| crystal | symmetry | case | functional | average volume per atom [Å³/atom] | experimental value |
|---|---|---|---|---|---|
| In₂Ga₂Al₃P₇ | I4̄m2 | - | DFT (PBEsol) | 21.7 | - |
| MnSe | R3̄m | - | BLYP | 21.1 | MnSe (P63mc): volume = 24.70 Å³/atom (diffraction) |
| Pb₂BiTaO₆ | P4/mmm | - | RPBE | 16.4 | - |
| Ta₃NbC₄ | Cmmm | - | DFT (PBEsol) | 11.0 | - |
| PtPdNi₂Ge₄ | Pm | -1% (001) biaxial strain | DFT (PBEsol) | 14.4 | - |
| FeNiSi₂ | Pmn2₁ | -1.5% (001) biaxial strain | DFT (PBEsol) | 11.4 | - |
| Ba₃TaTi₂O₉ | P4/mmm | -1% (001) biaxial strain | MACE-MPA-0 (machine-learned potential) | 13.5 | - |
| delafossite CuAlO₂ | R3̄m | - | rigid-ion Morse (force field) | 9.8 | volume = 10.04 Å³/atom (diffraction) |
| FeCoPd₂ | I4̄m2 | - | MACE-MPA-0 (machine-learned potential) | 13.8 | - |
| Pt₂ZnSn | F4̄3m | pressurized to 4 GPa | PET-OMAD-S (machine-learned potential) | 15.8 | - |
| Pb₂ZrTiO₆ | Pmm2 | +0.75% (010) biaxial strain | DFT-LDA | 13.3 | - |
| antifluorite Li₂Se | - | - | r²SCAN+D3(BJ) | 17.5 | volume = 18.05 Å³/atom (diffraction) |
| HfZrCoP | P2₁/m | - | DFT (PBE) | 16.4 | - |
| CaMnBi₂ | I4̄m2 | +1.5% uniaxial deformation along [100] | DFT (PBEsol) | 26.2 | unstrained CaMnBi2 (P4/nmm): volume = 28.05 Å³/atom (diffraction) |
| Mg₂SiGeO₆ | R3 | - | rigid-ion Morse (force field) | 9.6 | - |
| FeNiB₂ | Amm2 | - | MACE-MPA-0 (machine-learned potential) | 7.8 | - |